Simulation summary

DFT-PBEsol predicts that Fe8PtNi3 (P-3m1) (+0.75% uniaxial strain along [0001]) has a net spin moment of 1.91 Bohr magnetons per atom.
PET-MAD-S 1.6 (machine-learned potential) predicts that Al₃Ag (I4/mmm) has an average volume per atom of 16.1 Å^3/atom.
DFT-r2SCAN predicts that HgPb₂SeTe₂ (I4mm) has a formation enthalpy of -0.36 eV/atom.
PBE+D3(BJ) gives GeSSe (P2/m) a modulus of rigidity (Hill average) of 23.14 GPa and a Hill Young's modulus E_H of 58.03 GPa.
DFT (LDA) predicts that ordered Sc₀.₇₅In₀.₂₅N (Cmmm) has a CBM effective mass of 0.25 m_0.
DFT-PBEsol gives NbNaSe₂ (P6₃/mmc) (biaxial ε_∥ = -2.4%, (0001) plane) an average volume per atom of 19.3 Å^3/atom. In the lab, unstrained NbNaSe2 (P63/mmc) shows a volume of 20.10 Å³/atom (diffraction).
DFT-r2SCAN predicts that Mn₂VCa₄O₁₀ (I4/mmm) has a maximum local spin moment of 3.130 μB.
DFT (LDA) gives ReMoS₂Se₂ (P3m1) a formation enthalpy of -0.68 eV/atom.
DFT (LDA) predicts that AlFe₂BiO₆ (R3) has a calculated minimum direct energy gap of 0.739 eV.
DFT-PBEsol gives Fe₂BiTiO₆ (R3) (uniaxially strained by -1.5% along [0001]) (remark: not the ground state) a mean transverse normal strain of 0.415 %.
DFT-r2SCAN predicts that TiNb4VN6 (Pmm2) (at 8 GPa) has a lattice parameter a of 3.027 angstrom, a b-axis length of 4.314 angstrom, a lattice parameter c of 9.191 angstrom, a volumetric mass density of 7.673 g/cm3, a mean distance to the closest neighbouring atom of 2.124 angstrom and a smallest first-neighbour distance of vanadium of 2.068 angstrom.
r2SCAN+D3(BJ) gives Ta₂Hf₃Se₈Te₂ (P3m1) a density of electronic states g(E) within roughly 0.4 eV on either side of the Fermi level of 0.344 states/eV per atom.
DFT-r2SCAN gives hcp copper (remark: without LO-TO splitting) a highest-frequency Γ mode without LO–TO splitting of 258 cm-1.
DFT-PBE gives YLuSbBi (R3m) a volumetric mass density of 8.251 g/cm3, a mean distance to the closest neighbouring atom of 3.081 angstrom, a lattice parameter a of 4.389 angstrom, a lattice parameter c of 21.52 angstrom and an average nearest-neighbor distance at the 6-coordinate Sb site of 3.078 angstrom.
DFT-PBE gives lanthanum copper oxysulfide (P4/nmm) (biaxial ε_∥ = +0.5%, (110) plane) a static dielectric constant κ of 25.4.
DFT-PBE predicts that ordered In₀.₅GaAl₀.₅O₃ (R3) (biaxial ε_∥ = -0.5%, (0001) plane) has an average volume per atom of 10.4 Å^3/atom.
r2SCANh gives SrTiO3 (P4mm) (at 20 GPa) a calculated E_g of 3.28 eV. In the lab, SrTiO3 (Pm-3m) at ambient pressure shows a band gap of 3.2 eV (bulk).
SevenNet-l3i5 (machine-learned potential) predicts that HfAl₂SrO₆ (R32) has an average volume per atom of 10.4 Å^3/atom.
PW91 predicts that theta-tantalum nitride (remark: doubtful: it includes the strain energy of another functional's geometry) has an energy difference ΔE with respect to the P-62m phase of 40.61 meV/atom.
HSE06@PBE predicts that monoclinic GaInO₃ (C2/m) has a calculated minimum direct energy gap of 3.421 eV. Experiment gives it a band gap of 3.3 eV (β-Ga2O3 type, approximate).
DFT-PBEsol predicts that MoSiC₂ (R3m) has a ρ_0λ within the basal plane of 15.06 10⁻¹⁶ Ω m² and a ρ_0λ along c of 38.38 10⁻¹⁶ Ω m².
DFT-PBE predicts that ordered In₀.₅Sc₀.₅N (P3m1) has an average volume per atom of 15.2 Å^3/atom.
DFT-r2SCAN predicts that scandium tantalate (C2/c) has an energy difference ΔE with respect to the P-4m2 phase of -96.78 meV/atom.
DFT-r2SCAN predicts that RuZrSi (P-62m) (biaxial ε_∥ = +1%, (11-20) plane) has a density of electronic states g(E) within roughly 0.2 eV on either side of the Fermi level of 0.422 states/eV per atom, an energy difference ΔE with respect to the unstrained lattice of 3.452 meV/atom and a mean in-plane stress (negative in compression) of 3.533 GPa.
DFT-r2SCAN gives lead sulfide (P6₃/mmc) a hole effective mass (harmonic mean over directions) of 0.295 m_0. Experimentally, PbS (halite, Fm-3m) has a hole mass of 0.1 m_e (density-of-states).
DFT-PBEsol gives ordered Cd₀.₅Hg₀.₅Te (P4/mmm) a density of electronic states g(E) within roughly 0.2 eV on either side of the Fermi level of 0.484 states/eV per atom, an average electron speed at the Fermi level of 6.833 10⁵ m/s, a modulus of rigidity (Hill average) of 22.41 GPa, a Hill Young's modulus E_H of 59.55 GPa, a single-crystal elastic constant C11 of 87.68 GPa and a single-crystal elastic constant C12 of 51.90 GPa.
PBE+D3(BJ) gives NaSbTe₂ (R-3m) (uniaxially strained by +1.2% along [0001]) (remark: doubtful; without LO-TO splitting) a highest-frequency Γ mode without LO–TO splitting of 235 cm-1.
rev-vdW-DF2 predicts that GaCuCl₄ (Cmmm) (under 8 GPa) has an average volume per atom of 18.5 Å^3/atom. Experiment gives GaCuCl4 (P-42c) at ambient pressure a volume of 24.90 Å³/atom (288 K, diffraction).
MACE-MPA-0 (machine-learned potential) predicts that ordered Mg₀.₅Zn₀.₅O (Cm) (remark: without LO-TO splitting) has a highest-frequency Γ mode without LO–TO splitting of 513 cm-1.
DFT-PBE predicts that V₄Ti₄CN₇ (Amm2) has a density of electronic states g(E) within roughly 0.4 eV on either side of the Fermi level of 0.582 states/eV per atom and an electron spin polarization in an energy window around E_F of 15.70 %.
DFT-PBE gives Al₂VTi₄B₃ (R-3m) a formation enthalpy of -0.37 eV/atom.
MACE-MPA-0 (machine-learned potential) gives SrIr2 (Fd-3m) (+2% biaxial strain in the (001) plane, other dimensions held) an energy difference ΔE with respect to the unstrained lattice of 15.36 meV/atom and a mean in-plane stress (negative in compression) of 6.015 GPa.